DFT results

| Formula | Space group | System | Functional | Remark | Result | measured |
|---|---|---|---|---|---|---|
| AlCo8Nb2Ta | R3m, no. 160 | non-spin-polarized | DFT-PBEsol | - | DOS within ~0.4 eV of EF 1.332 states/eV per atom; E − E(FM start) 0.00 meV per Co atom | - |
| KHCl2 | R-3m | - | HSE06+BSE | - | lowest direct exciton binding energy 1.465 eV; optical gap (lowest bright exciton) 5.149 eV; refractive index at λ = 589 nm from the Bethe–Salpeter equation 1.647 | - |
| Li4S4Ti | I-42m, no. 121 | - | DFT-PBEsol | - | hole conductivity effective mass (directional harmonic mean) 1.656 mₑ; GH 13.58 GPa; VRH-averaged elastic modulus E 34.94 GPa; elastic constant C11 60.80 GPa; elastic constant C12 15.35 GPa | - |
| PtSe8Sn2Zr | P2/m, no. 10 | - | HSE12 | - | computed bandgap energy 1.16 eV | - |
| Al4Ca2CuGa3 | P-4m2, no. 115 | - | DFT-HSE06 | - | elastic constant C33 151.9 GPa; elastic constant C44 40.41 GPa; ν (Hill average) 0.237; isotropic aggregate VP 5.558 km/s; polycrystalline transverse sound velocity 3.262 km/s; Debye temperature derived from elastic moduli 399.8 K | - |
| GaHfPd | P-62m, no. 189 | - | MACE-MPA-0 (machine-learned potential) | doubtful: it relaxed to a cell whose proportions differ from the given one's by over 8% | elastic constant C44 74.80 GPa; ν (Hill average) 0.343; isotropic aggregate VP 4.346 km/s; polycrystalline transverse sound velocity 2.127 km/s; Debye temperature derived from elastic moduli 275.5 K | - |
| AlAu2InSSe3 | P1, no. 1 | - | DFT-PBEsol | - | electron effective mass 0.28 mₑ | - |
| chalcopyrite AgGaSe2 | I-42d | +1.5% shear strain between [110] and [001] | DFT-HSE06 | - | computed bandgap energy 1.42 eV | unstrained AgGaSe2 (I-42d): band gap 1.8 eV |
| Al2C2CrTi3 | P3m1, no. 156 | - | RPA@r2SCAN | - | formation energy per atom -0.60 eV atom⁻¹ | - |
| MnPd | P4/mmm | at 12 GPa | DFT-HSE06 | not the ground state | V/N 14.3 A^3/atom | MnPd (P4/mmm) at ambient pressure: volume 14.84 Å³/atom (diffraction) |
| As2BIn3N2 | Cm, no. 8 | - | DFT-r2SCAN | - | V/N 17.9 A^3/atom | - |
| C6N6O3 | P2_1, no. 4 | (001) in-plane biaxial strain of +2.25%, no out-of-plane cell relaxation | r2SCAN+D3(BJ) | - | E(ε) − E(0) 0.870 meV atom⁻¹; direction-averaged in-plane stress σip (positive for tension) 0.470 GPa | - |